Computed values

tetragonal AlBaSiF(100) in No. 129 (8.4 Å film) was studied in HISS, where its ionization potential (IP) equals 3.69 eV.

Within DFT-PBEsol, a Pt dopant on an Al site (Pt_Al) in chalcopyrite AlCuS2 (1 in 8) (remark: doubtful: the moment doesn't fit the electron count, so bands are partly filled on this k-mesh) is found to have a calculated largest energy gap near the Fermi level of 1.008 eV and a calculated energy gap between occupied and unoccupied states of 0.000 eV. Measurements on undoped AlCuS2 (chalcopyrite, I-42d) find a band gap of 3.5 eV.

tetragonal GaHg2LiTe4 in No. 121 was studied in PET-MAD-S 1.6 (machine-learned potential), where its Hill shear modulus equals 12.96 GPa, its VRH-averaged elastic modulus E equals 34.33 GPa, its C11 equals 42.90 GPa, its C12 equals 26.55 GPa, its C13 equals 27.96 GPa and its C33 equals 42.52 GPa.

orthorhombic HfCu2BaSe4(001) in No. 23 (12.7 Å film) was studied in DFT-r2SCAN, where its calculated E_gap equals 1.87 eV.

A Cd dopant on a Cu site (Cd_Cu) in orthorhombic GaCuO2 in No. 33 (1 in 8) was studied in DFT-HSE06, where its calculated largest energy gap near the Fermi level equals 0.413 eV and its calculated energy gap between occupied and unoccupied states equals 0.000 eV. Measurements on undoped GaCuO2 (Pna21) find a band gap of 1.47 eV (powder, diffuse reflectance absorption edge).

orthorhombic CdBa2Sb2(100) in No. 36 (9.7 Å film) was studied in HSEsol, where its electron affinity χ equals 2.76 eV.

Within DFT-PBEsol, cubic AlPtTa in No. 216 is found to have a C44 of 100.6 GPa, a Voigt-Reuss-Hill Poisson ratio ν_VRH of 0.306, a speed of sound (longitudinal, polycrystalline) of 4.940 km s⁻¹, a polycrystalline shear wave velocity of 2.609 km s⁻¹ and a Debye temperature Θ_D from the average sound velocity of 330.7 K.

Within DFT-PBEsol, CdGa2GeO6 in C2/c is found to have a Hill shear modulus of 36.82 GPa, a VRH-averaged elastic modulus E of 98.36 GPa, a Voigt-Reuss-Hill Poisson ratio ν_VRH of 0.336, a speed of sound (longitudinal, polycrystalline) of 5.225 km s⁻¹ and a polycrystalline shear wave velocity of 2.598 km s⁻¹.

Within DFT-PBEsol, orthorhombic TaSbO5 in No. 26 (remark: doubtful: a reported test of magnetic order or of stability may not show what is said of it) is found to have a mean electronic dielectric constant ε_∞ of 4.679.

Within DFT-PBEsol, triclinic ordered Mg0.25Hg0.75Se0.25Te0.75 in No. 1 (remark: doubtful: it relaxed to a cell whose proportions differ from the given one's by over 8%) is found to have an atomic volume of 32.9 Å3/atom.

Within DFT-r2SCAN, CuPt-ordered GaP0.5As0.5(11-20) (3.9 Å film) is found to have a calculated E_g (direct) of 2.262 eV. Experimentally, GaP0.5As0.5 (alloy, F-43m) has a smallest direct gap of 2.04 eV (polycrystal, 1e+17 carriers per cm³, 300 K, electroreflectance).

rhombohedral AlZr2C(11-20) in No. 166 (8.2 Å film) was studied in DFT-r2SCAN, where its mean density of states in a window of roughly ±0.2 eV centred on E_F equals 0.674 states/eV per atom.